DFT results

* vacancy-containing SrTiO3 perovskite (1 Sr-site and 1 O-site vacancy in 8 formula units), lowest arrangement found, stress-free, space group Cm, pseudocubic axes a ≤ b ≤ c: r2SCAN+rVV10 (remark: not checked against measurements) length of lattice vector a 3.887 angstrom, b 3.887 angstrom, length of lattice vector c 3.894 angstrom, formula unit volume Vfu 58.84 Å3, mean metal–anion–metal bridging angle between octahedra 169.7 °
* hexagonal LuAgSn (P-62m, No. 189): DFT (r2SCAN) length of lattice vector a 7.274 angstrom, length of lattice vector c 4.423 angstrom; vs measured: a = 7.238, c = 4.425 Å (polycrystal, X-ray diffraction)
* (001)-oriented SrTiO3/LaAlO3 perovskite superlattice, 2 and 2 cation planes in turn, stress-free, space group P4bm, pseudocubic axes a ≤ b: DFT (LDA) (remark: not checked against measurements) length of lattice vector a 3.787 angstrom, b 3.787 angstrom, length of lattice vector c 3.835 angstrom, formula unit volume Vfu 55.01 Å3, mean metal–anion–metal bridging angle between octahedra 171.0 °
* anatase TiO2 with 1 Zn for Ti and 2 F for O in 8 formula units, lowest arrangement found, stress-free, space group P-42m, the ideal anatase cell's axes a ≤ b: DFT (LDA) (remark: not checked against measurements) length of lattice vector a 3.767 angstrom, b 3.767 angstrom, length of lattice vector c 9.473 angstrom, formula unit volume Vfu 33.60 Å3
* wurtzite ZnS alloyed with Mg at 8.33% of the cation sites, stress-free, one quasi-random Zn44Mg4S48 cell: DFT (LDA) (remark: not checked against measurements) unit-cell dimension a 3.758 angstrom, unit-cell dimension along the c axis 6.166 angstrom
* a (110) superlattice of perovskite SrTiO3 and LaScO3, 1 and 1 cation planes in turn, stress-free, space group P21, pseudocubic axes a ≤ b: DFT (LDA) (remark: not checked against measurements) length of lattice vector a 3.928 angstrom, b 3.932 angstrom, length of lattice vector c 3.921 angstrom, formula unit volume Vfu 60.55 Å3, mean metal–anion–metal bridging angle between octahedra 156.9 °, max(abs(α − 90°), abs(β − 90°), abs(γ − 90°)) 0.7 °
* polar orthorhombic (Pca21) Hf0.5Zr0.5O2 with Sr on 3.12% of the cation sites and compensating vacancies on 1.56% of the O sites, stress-free, one quasi-random Zr16Hf15SrO63 cell: DFT (r2SCAN) (remark: not checked against measurements) unit-cell dimension a 5.278 angstrom, lattice parameter b 5.057 angstrom, unit-cell dimension along the c axis 5.103 angstrom
* (100)-oriented TiO2/SnO2 superlattice in the rutile structure, 5 and 1 cation planes in turn, stress-free, space group P2/m, the ideal rutile cell's axes: DFT (LDA) (remark: not checked against measurements; the rutile cell can't hold a distortion that may lower it) length of lattice vector a 4.589 angstrom, b 4.580 angstrom, length of lattice vector c 2.962 angstrom, formula unit volume Vfu 31.13 Å3
* layered hexagonal (held flat) Ga0.75Sc0.25N with La on 12.5% of the cation sites, stress-free, one quasi-random Ga30Sc12La6N48 cell: DFT (LDA) (remark: not checked against measurements) unit-cell dimension a 3.503 angstrom, unit-cell dimension along the c axis 4.655 angstrom
* AuIn2 (Fm-3m): DFT-PBEsol length of lattice vector a 6.5393 angstrom; vs measured: a = 6.517 Å (CaF2 type)
* La/Ta co-substituted Pca2₁ HfO2 (La on 12.5% of cation sites, Ta on 12.5% of cation sites), stress-free, one quasi-random Hf24La4Ta4O64 cell: r2SCAN+rVV10 (remark: not checked against measurements; the polar phase is strongly distorted) unit-cell dimension a 5.343 angstrom, lattice parameter b 5.086 angstrom, unit-cell dimension along the c axis 5.147 angstrom
* TiN: DFT (r2SCAN) length of lattice vector a 4.2322 angstrom; vs measured: a = 4.239 Å (293 K)
* Mg/Si co-substituted wurtzite AlN with cation-site fractions of 12.5% Mg and 12.5% Si, stress-free, one quasi-random Al36Mg6Si6N48 cell: DFT (r2SCAN) (remark: not checked against measurements) unit-cell dimension a 3.118 angstrom, unit-cell dimension along the c axis 4.989 angstrom
* layered hexagonal Al0.75Sc0.25N (layers constrained to be planar) doped with 6.25% Be on the cation sublattice and charge-compensated by 2.08% vacancies on the N sublattice, stress-free, one quasi-random Al33Sc12Be3N47 cell: DFT-PBEsol (remark: not checked against measurements) unit-cell dimension a 3.396 angstrom, unit-cell dimension along the c axis 4.223 angstrom
* anatase TiO2 supercell of 16 formula units with 1 Ca substituting for Ti and 2 F for O, lowest arrangement found, stress-free, space group P-4m2, the ideal anatase cell's axes a ≤ b: DFT (LDA) (remark: not checked against measurements) length of lattice vector a 3.749 angstrom, b 3.749 angstrom, length of lattice vector c 9.786 angstrom, formula unit volume Vfu 34.38 Å3
* Zn/Zr co-substituted wurtzite GaN with cation-site fractions of 25% Zn and 25% Zr, stress-free, one quasi-random Ga24Zn12Zr12N48 cell: r2SCAN+rVV10 (remark: not checked against measurements) unit-cell dimension a 3.318 angstrom, unit-cell dimension along the c axis 5.197 angstrom